At the B3LYP level, rocksalt YbTe shows an orientation-averaged shear modulus G of 25.1 GPa, an isotropic modulus of elasticity E of 60.9 GPa, an effective isotropic Poisson ratio of 0.214, an elastic constant C11 of 80.8 GPa, an elastic constant C12 of 12.8 GPa and an elastic constant C13 of 12.8 GPa. At the r2SCAN meta-GGA level, marshite (CuI) shows an orientation-averaged shear modulus G of 15.8 GPa, an isotropic modulus of elasticity E of 42.2 GPa, an effective isotropic Poisson ratio of 0.339, an elastic constant C11 of 55.9 GPa, an elastic constant C12 of 37.7 GPa and an elastic constant C13 of 37.7 GPa. In experiments on CuI (F-43m), the C11 is 45.1 GPa (sphalerite) and the C12 is 30.7 GPa (sphalerite). According to r²SCAN+D3, mcconnellite (CuCrO2) has an orientation-averaged shear modulus G of 59.4 GPa, an isotropic modulus of elasticity E of 160 GPa, an effective isotropic Poisson ratio of 0.348, an elastic constant C11 of 238 GPa, an elastic constant C12 of 84.1 GPa and an elastic constant C13 of 143 GPa. As measured, it has a C11 of 242 GPa (experimental value quoted from Aktas et al.). At the BLYP level, rock-salt KCl in Fm-3m shows an orientation-averaged shear modulus G of 8.90 GPa, an isotropic modulus of elasticity E of 22.3 GPa, an effective isotropic Poisson ratio of 0.251, an elastic constant C11 of 32.3 GPa, an elastic constant C12 of 6.2 GPa and an elastic constant C13 of 6.2 GPa. Experiment gives it a shear modulus of 9.46 GPa (rock salt, 298 K, Hill average from single-crystal elastic constants, ultrasonic pulse), a Young's modulus of 23 GPa (polycrystal, 298 K), a Poisson's ratio of 0.27 (cubic, polycrystal, 293 K), a C11 of 40.3 GPa (single crystal, 300 K, adiabatic) and a C12 of 7.11 GPa (NaCl type, single crystal, 298 K, adiabatic).